Computed values

Calculations on a rubidium atom occupying a potassium lattice site in rhombohedral potassium niobate (1 in 7) with GGA-PBEsol (remark: doubtful: the cell isn't fully relaxed) yield a substitution energy of 0.36 eV. With GGA-PBEsol, we obtain for a lead atom occupying a silicon lattice site in V3Mn4Si (R-3m) (1 in 4) a substitution energy of 4.20 eV. Calculations on a magnesium atom occupying a tin lattice site in cubic barium stannate (1 in 8) with WC yield a theoretical widest gap near the Fermi level of 1.305 eV and a theoretical gap between filled and empty levels of 0.000 eV. Measurements on undoped BaSnO3 (cubic perovskite, Pm-3m) find a band gap of 2.95 eV (single crystal, optical transmission). With r²SCAN, we obtain for a neutral Mg interstitial in MgCd5S2Te4 (Cm) (24-atom cell) a theoretical widest gap near the Fermi level of 0.904 eV and a theoretical gap between filled and empty levels of 0.904 eV. Calculations on the (11-20) surface of Pt3CuAl6 (P3m1) (8.4 Å film) with HSE03 yield a work function of 4.74 eV. With r²SCAN, we obtain for a germanium atom occupying an aluminum lattice site (5-fold site) in LaAl3Si (I4mm) (1 in 15) a substitution energy of -0.18 eV. Calculations on a neutral carbon vacancy (next to 2 Si and 2 Ti) in TiSiC2 (P-4m2) (32-atom cell) with CAM-B3LYP yield a theoretical gap between filled and empty levels of 0.000 eV and a largest spin moment on one atom of 0.000 μB. Calculations on a titanium atom occupying a zirconium lattice site (14-fold site) in Zr3Pt5 (P4/mmm) (1 in 12) with HSE yield a substitution energy of 0.51 eV. With r²SCAN, we obtain for a lead atom occupying a zirconium lattice site in AlB2-type zirconium diboride (1 in 8) a lattice constant a of 3.155 Å, a lattice constant c of 3.696 Å, a mean distance from the doped site to its 12 nearest neighbours of 2.682 Å and a change in volume per atom of 3.259 %. With PET-OMat-S (machine-learned potential), we obtain for Co4Pd3Pt2Ni4 (Cm) a shear modulus (Hill average) of 75.88 GPa, a Young's modulus (Hill average) of 199.1 GPa, a highest zone-centre vibration of the computed cell of 250.4 cm⁻¹, an energy of mixing from Co4Pt5Ni4 and Co4Pd5Ni4 in the I4/m structure of 7.367 meV/atom, a Poisson's ratio (Hill average) of 0.312 and a longitudinal speed of sound in a polycrystal of 4.848 km/s. With vdW-DF-C09, we obtain for a neutral copper-on-nickel antisite in LaNiCu2 (R3m) (32-atom cell, from the pure elements) (remark: doubtful: it includes the strain energy of another functional's geometry) a formation energy of 0.06 eV. Calculations on the (001) surface of SrSeO4 (P21/c) (3.5 Å film) with r²SCAN yield a surface energy of 0.42 J/m². Calculations on the (0 1 0) surface of TiPd (P21/m) (13.6 Å film) with optB86b-vdW yield a work function of 4.35 eV. With BEEF-vdW, we obtain for an antimony atom occupying a bismuth lattice site in a sheet of Pd5BiSe2 (1 in 4) (remark: doubtful: it includes the strain energy of another functional's geometry) a substitution energy of -0.48 eV. Calculations on the (10-10) surface of MgHf2Ni4Al (P-3m1) (10.7 Å film) with r²SCAN yield a mean distance to the nearest neighbour of 2.449 Å, a distance between the film's outermost nuclei of 9.374 Å and a shortest distance between two atoms of 2.366 Å. With AM05, we obtain for a neutral titanium-on-nickel antisite in TiNi2Al (P63/mmc) (32-atom cell, from the pure elements) (remark: doubtful: it includes the strain energy of another functional's geometry) a formation energy of 1.99 eV. With GGA-PBEsol, we obtain for SrFe2O6 (P-31m) (remark: not the ground state) a density of 4.436 g/cm³, a mean distance to the nearest neighbour of 1.911 Å, a lattice constant a of 4.862 Å, a lattice constant c of 5.399 Å and a mean distance from Fe to its 6 nearest neighbours of 1.839 Å. Calculations on a neutral P vacancy (9-fold site) in ZrFe6P4 (P-6m2) (33-atom cell) with GGA-PBEsol yield a density of states within about 0.4 eV of the Fermi level of 0.764 states/eV per atom, a spin polarisation near the Fermi level of -18.44 %, a net spin moment of the cell of 8.148 μB and a largest spin moment on one atom of 1.837 μB. With r²SCAN, we obtain for a neutral molybdenum-on-vanadium antisite (next to 8 Mo and 6 V) in V3Mo2Pd (P4/mmm) (24-atom cell) a mean outward shift of the defect site's first shell of neighbours of 0.013 Å and a largest shift of a host atom of 0.031 Å. With GGA-PBEsol, we obtain for the (1 0 1) surface of CuAl2Se4 (I-42m) (19.1 Å film) a density of states within about 0.2 eV of the Fermi level of 0.613 states/eV per atom. With GGA-PBEsol, we obtain for a neutral hydrogen interstitial in YSc2InN (P4/mmm) (30-atom cell) a density of states within about 0.4 eV of the Fermi level of 0.447 states/eV per atom. Calculations on the (0 0 1) surface of Ir2NiGe4 (C2/m) (11.1 Å film) with GGA-PBEsol yield a surface energy of 1.46 J/m². With BEEF-vdW, we obtain for a silicon atom occupying a zinc lattice site in LiNbO3-type zinc metatitanate (1 in 8) a theoretical widest gap near the Fermi level of 2.735 eV and a theoretical gap between filled and empty levels of 0.000 eV. In the lab, undoped ZnTiO3 (R-3) shows a band gap of 3.1 eV. Calculations on the (10-10) surface of Ni6Cu3Sn2Sb (P-3m1) (10.8 Å film) with LDA yield a work function of 4.88 eV. With optPBE-vdW, we obtain for a lead atom occupying a magnesium lattice site (12-fold site) in SrMg6Zn4 (P-6m2) (1 in 18) a density of states within about 0.4 eV of the Fermi level of 0.371 states/eV per atom. With GGA-PBEsol, we obtain for Mo substituting for Ti (site 3 of 3) in Ti5B6 (Cmmm) (1 in 20) (remark: doubtful: the average over energy may be far from the value at the Fermi level itself, and can even change the other way) a density of states within about 0.4 eV of the Fermi level of 0.439 states/eV per atom. With GGA-PBEsol, we obtain for Pb substituting for Ge in CoAlGe (P4/nmm) (1 in 8) a substitution energy of 1.61 eV. With BLYP, we obtain for the (1 1 0) surface of Au7Ag2In2 (C2/m) (6.2 Å film) (remark: doubtful: the cells may differ in a second way, such as a distortion that only some of them made, so their differences needn't come from the stated change) a density of states within about 0.2 eV of the Fermi level of 0.343 states/eV per atom. With MS-B86bl, we obtain for the (1 1 0) surface of Na2LiRhH6 (Fm-3m) (7.6 Å film) (remark: doubtful: it includes the strain energy of another functional's geometry) a surface energy of 0.49 J/m². Calculations on an aluminum atom occupying a tin lattice site in HfSnPt2S8 (Cm) (1 in 4) with r2SCAN+rVV10 yield a theoretical widest gap near the Fermi level of 0.919 eV and a theoretical gap between filled and empty levels of 0.000 eV. Calculations on the (10-10) surface of Ba2NiF6 (P-3m1) (9.9 Å film) with HSE12s yield a theoretical band gap of 6.26 eV. With r²SCAN, we obtain for a neutral copper vacancy in ScCu2Zn10 (P-1) (26-atom cell) a mean outward shift of the defect site's first shell of neighbours of -0.058 Å and a largest shift of a host atom of 0.101 Å.